{"compound": "TiRuSi2", "space_group": "Pmn21", "method": "MACE-MPA-0 (machine-learned potential)", "volume [Å³ per atom]": 13.9}
{"compound": "sphalerite-type CdTe", "system": "+0.75% biaxial strain in the (001) plane", "method": "Stillinger-Weber (force field)", "volume [Å³ per atom]": 34.7, "experiment": "unstrained CdTe (F-43m): volume = 34.01 Å³/atom (diffraction)"}
{"compound": "delafossite AgAlO2", "space_group": "R-3m", "system": "-3.6% uniaxial strain along [0001]", "method": "PBEsol", "volume [Å³ per atom]": 10.7, "experiment": "unstrained AgAlO2 (P63/mmc): volume = 11.09 Å³/atom (diffraction)"}
{"compound": "PbCdTe2", "space_group": "Pmn21", "method": "WC", "volume [Å³ per atom]": 30.9}
{"compound": "α-Sn", "space_group": "Fd-3m", "method": "rev-vdW-DF2", "volume [Å³ per atom]": 37.4, "experiment": "volume = 34.19 Å³/atom (diffraction)"}
{"compound": "In4P2AsSb", "space_group": "Pmm2", "method": "PBE+D4", "volume [Å³ per atom]": 28.8}
{"compound": "Ti3Mn3InAs", "space_group": "Amm2", "method": "PBEsol", "remark": "doubtful", "volume [Å³ per atom]": 14.4}
{"compound": "AuCuSn2", "space_group": "P-6m2", "system": "-0.8% biaxial strain in the (0001) plane", "method": "MACE-MPA-0 (machine-learned potential)", "volume [Å³ per atom]": 21.4}
{"compound": "MgCdZn2O4", "space_group": "Cm", "method": "PBE", "volume [Å³ per atom]": 13.4}
{"compound": "Ba2SnTiO6", "space_group": "P4/mmm", "method": "rigid-ion Morse (force field)", "volume [Å³ per atom]": 13.4}
{"compound": "Cd2ZnS3", "space_group": "I-4m2", "system": "+3% biaxial strain in the (001) plane", "method": "Stillinger-Weber (force field)", "volume [Å³ per atom]": 23.8}
{"compound": "CoPt4Pd3Si8", "space_group": "Pm", "system": "+3.6% uniaxial strain along [100]", "method": "PBEsol", "volume [Å³ per atom]": 14.5}